Measurements on ZnSiAs2 (I-42d) find an electronic permittivity of 10.475 (along c). r²SCAN+rVV10 with independent particles and HSE06's gap predicts that chalcopyrite ZnSiAs2 (I-42d) has a spread of the onset of absorption between polarisations of 0.13 eV, an electronic permittivity by independent particles of 10.36, a limiting solar efficiency of a film 500 nm thick of 13.1 % and an absorption coefficient at 589 nm of 0.10 per μm.
r²SCAN+rVV10 predicts that BaCaBi (I4/mmm) has a volume of 38.9 Å³ per atom.
r2SCAN predicts that Y5AsS4 (Immm) has a spin polarisation of the current, negative for the minority spin of 0.00 %, a lowest plasma frequency of any direction of 5.05 eV, a highest plasma frequency of any direction of 6.16 eV, a resistivity times mean free path of 13.1 10⁻¹⁶ Ω m², a resistivity times mean free path, along the best axis of 11.2 10⁻¹⁶ Ω m² and a resistivity times mean free path, along the worst axis of 15.8 10⁻¹⁶ Ω m².
a Pourbaix diagram (r²SCAN, with tabulated energies of ions and oxides) gives Ta2Si (I4/mcm) (pH: 7) a driving force to decompose in water at pH 7 and 1.23 V of 8.99 eV per atom, a share of its atoms other than O and H that dissolve or leave as gas at pH 7 and 1.23 V of 33 % and a volume of the solids with oxygen that it turns into at pH 7 and 1.23 V, over its own of 1.7.
r²SCAN+rVV10 predicts that In3AsSe3 (Cm) has a volume of 29.2 Å³ per atom.
DD-r²SCANH with spin-orbit coupling gives Ba2SrTeO6 (R-3) a theoretical band gap of 6.72 eV.
r2SCAN gives Lu2Ir3Si5 (Ibam) a phonon-limited resistivity at 300 K along the best direction in r2SCAN of 72.41 μΩ cm.
r2SCAN gives the (101) Fe6BC surface (Pmc2_1) a surface energy of 2.45 J/m².
r²SCAN+rVV10 gives Pt7InSb2 (I4/mmm) a bulk modulus of 196 GPa.
r²SCAN+rVV10 gives Ca4Al2Si2O11 (C2/c) a bulk modulus of 159 GPa.
derived from AMSET without the carriers' screening of phonons (r²SCAN's bands fitted to HSE06's, with spin-orbit coupling), and from the phonons' Boltzmann equation (r²SCAN+rVV10) predicts that CdZn2Te3 (Imm2) (temperature: 300) has a peak figure of merit with holes at 900 K for the lattice scaled from 300 K of 0.571.
r²SCAN+rVV10 predicts that the (011) Ca2LaZn surface (Cmcm) has a work function of 2.80 eV.
derived from AMSET without the carriers' screening of phonons (r²SCAN's bands fitted to HSE06's, with spin-orbit coupling), and from the phonons' Boltzmann equation (r²SCAN) gives spinel ZnIn2O4 (Fd-3m) a peak figure of merit with electrons at 600 K for the lattice scaled from 300 K of 0.015.
r²SCAN+rVV10 predicts that BeZnGe2As4 (I-42m) has a density of 5.18 g/cm³, an energy above competing phases of 14 meV/atom and a cohesive energy of 3.46 eV/atom.
r2SCAN predicts that Gd4TiO4Se4 (C2/m) (remark: the magnetic order is undecided) has a net moment of 0.00 μB per atom.
Experimentally, NiAs (P63/mmc) has a volume of 14.07 Å³/atom (diffraction). r2SCAN predicts that nickeline (NiAs) (P6_3/mmc) has a volume of 14.1 Å³ per atom.
r²SCAN+U gives LaCrTeO6 (P-31c) a density of 5.70 g/cm³ and an energy above competing phases of -32 meV/atom.
r2SCAN gives Nb8AlC4 (C2/m) a volume of 14.3 Å³ per atom.
Measurements on Nb2GeC (P63/mmc) find a density of 7.7 g/cm³ (theoretical density from lattice parameters). r2SCAN gives Nb2GeC MAX phase (P6_3/mmc) a density of 7.82 g/cm³, an energy above competing phases of -8 meV/atom, a cohesive energy of 6.67 eV/atom and a states at Fermi level of 0.33 per eV per atom.
r2SCAN predicts that Ca2InRuO6 (C2/m) has a volume of 12.3 Å³ per atom.
r2SCAN gives BaMg2Sn2 (P4/nmm) a density of 4.81 g/cm³, an energy above competing phases of 10 meV/atom, a cohesive energy of 2.96 eV/atom and a states at Fermi level of 0.22 per eV per atom.
r2SCAN gives PdTe (P42/mmc) a net moment of 0.00 μB per atom.
r²SCAN+rVV10 gives chalcopyrite BeSnAs2 (I-42d) a lattice thermal conductivity in its best direction at 300 K by the Boltzmann equation in r2SCAN of 26.31 W/(m K).
r²SCAN+D4 predicts that wurtzite-stannite Cu2CdGeS4 (Pmn21) has an energy of formation of -0.53 eV per atom.
Boltzmann equation in r²SCAN+rVV10 predicts that HfH2S (P-3m1) (temperature: 300) has a mean lattice thermal conductivity at 300 K by the Boltzmann equation in r2SCAN of 12.98 W/(m K), a lattice thermal conductivity in its worst direction at 300 K by the Boltzmann equation in r2SCAN of 4.55 W/(m K), a ratio of the best direction's lattice thermal conductivity to the worst's at 300 K by the Boltzmann equation in r2SCAN of 3.78, a mean width of the phonons, as a share of their frequency, at 300 K by the Boltzmann equation in r2SCAN of 1.52 % and a share of the lattice thermal conductivity that is tunnelling between modes at 300 K by the Boltzmann equation in r2SCAN of 1.01 %.
r2SCAN predicts that BiCd2O2(AsO4) (Cmc21) has a shear modulus of 27 GPa and a Young's modulus of 71 GPa.
G0W0@r²SCAN predicts that MgPdZn2 (Fm-3m) has a lifetime of electrons at 2 eV by G0W0 of 15.9 fs, an inelastic mean free path of electrons at 2 eV by G0W0 of 15.3 nm, an inelastic mean free path of electrons at 5 eV by G0W0 of 3.5 nm, a lifetime of holes at 2 eV by G0W0 of 10.5 fs and an inelastic mean free path of holes at 2 eV by G0W0 of 6.4 nm.
r²SCAN+rVV10 predicts that ilmenite-type ZnGeO3 (R-3) has an energy of formation of -1.82 eV per atom.
r²SCAN+U predicts that LiMnVF6 (P321) has a theoretical least direct gap of 1.92 eV.
HSE06 predicts that SrV2O5 (Pmmn) has a theoretical band gap of 3.28 eV.
r2SCAN predicts that AgCuAl2Se4 (I-42m) has a lattice thermal conductivity in its best direction at 300 K by the Boltzmann equation in r2SCAN of 2.67 W/(m K) and a rise in the lattice thermal conductivity in r2SCAN at 300 K with one isotope of each element of 0.75 %.
r²SCAN+rVV10 gives CaMg2P2 (P-3m1) a net moment of 0.00 μB per atom.